Simulation summary

Crystal & Space group & System & Method & Remark & Bulk modulus [GPa] & expt. \\
\hline
Pd2Ni5 & Immm, No. 71 & - & EAM (force field) & - & 152 & - \\
MnCo3 & Cmmm & - & MEAM (force field) & - & 185 & - \\
CsCl-type ruthenium monosilicide & - & - & PBEsol & - & 278 & - \\
Hf2Zr2C3N & R-3m, No. 166 & - & PET-OMat-S (machine-learned potential) & - & 230 & - \\
Li3In & Fm-3m, No. 225 & - & r²SCAN+D3(BJ) & - & 27 & - \\
Zr2NbRu3Si3 & Amm2, No. 38 & - & PET-OMat-S (machine-learned potential) & - & 192 & - \\
InSc3Al2N6 & P3m1, No. 156 & - & PET-OMAD-S (machine-learned potential) & - & 154 & - \\
Sr2RuFeO6 & Fm-3m & - & r2SCAN & - & 170 & - \\
AlRe3 & R-3m, No. 166 & - & MACE-MPA-0 (machine-learned potential) & - & 322 & - \\
WSnSe4 & P-6m2, No. 187 & - & LDA & - & 57 & - \\
BeZnTe2 & P3m1, No. 156 & - & MACE-MPA-0 (machine-learned potential) & - & 55 & - \\
InGaAlP3 & P3m1, No. 156 & - & PET-OMat-S (machine-learned potential) & - & 71 & - \\
CdHgZnTe3 & Cm & - & PET-OMAD-S (machine-learned potential) & - & 43 & - \\
NaBeAs & P63/mmc, No. 194 & - & SevenNet-l3i5 (machine-learned potential) & - & 43 & - \\
rock salt tantalum(IV) carbide & Fm-3m, No. 225 & - & AM05 & - & 351 & bulk modulus = 283 GPa (rock salt, single crystal, from measured single-crystal elastic constants) \\
Ti4V3N7 & C2/m, No. 12 & - & GFN1-xTB (tight binding) & - & 216 & - \\
wurtzite zinc monoselenide & - & - & PBEsol & - & 65 & ZnSe (F-43m): bulk modulus = 62.4 GPa \\
β-tritin tetranitride & P63/m, No. 176 & - & PBEsol & - & 115 & Sn3N4 (Fd-3m): bulk modulus = 158 GPa (powder, high-pressure X-ray diffraction in argon) \\
ordered Sc0.8Ga0.2N & R-3m, No. 166 & - & PET-OMAD-S (machine-learned potential) & - & 193 & - \\
BaSr2Hf3O9 & P-3m1, No. 164 & - & MACE-MPA-0 (machine-learned potential) & - & 162 & - \\
cinnabar-type HgSe & P3221 & - & PET-OMat-S (machine-learned potential) & - & 12 & HgSe (zincblende, F-43m): bulk modulus = 50 GPa \\
NiCuAl2 & P4/mmm, No. 123 & - & SevenNet-0 (machine-learned potential) & doubtful: it relaxed to a cell whose proportions differ from the given one's by over 8% & 107 & - \\
InAl2P3 & P3m1, No. 156 & on the lattice of InAl2As3 & PBEsol & - & 47 & - \\
ordered GeSe0.75Te0.25 & Pm, No. 6 & - & rev-vdW-DF2 & - & 27 & GeSe0.75Te0.25 (alloy, P63mc): bulk modulus = 20 GPa (synchrotron powder XRD in a diamond anvil cell) \\
ordered Hf0.375Ti0.625N & P4/mmm, No. 123 & - & SevenNet-l3i5 (machine-learned potential) & - & 269 & - \\
ordered Nb0.5Ta0.5C & P4/mmm, No. 123 & on the lattice of ZrTaC2 & PBEsol & - & 248 & - \\
wurtzite indium monoarsenide & P63mc, No. 186 & - & PBEsol & - & 56 & InAs (4-coordinated, F-43m): bulk modulus = 59.2 GPa \\
Ta2TiVC4 & P2/m & - & MACE-MPA-0 (machine-learned potential) & - & 320 & - \\
fcc cobalt metal & - & - & PBE & - & 212 & bulk modulus = 182 GPa (300 K) \\
Cd2Mg2S3Te & P3m1 & - & PET-OMat-S (machine-learned potential) & - & 46 & - \\
HgZn7S6Te2 & P3m1 & - & SevenNet-0 (machine-learned potential) & - & 58 & - \\
Ga5AlN6 & R3 & - & PET-OMat-S (machine-learned potential) & - & 172 & - \\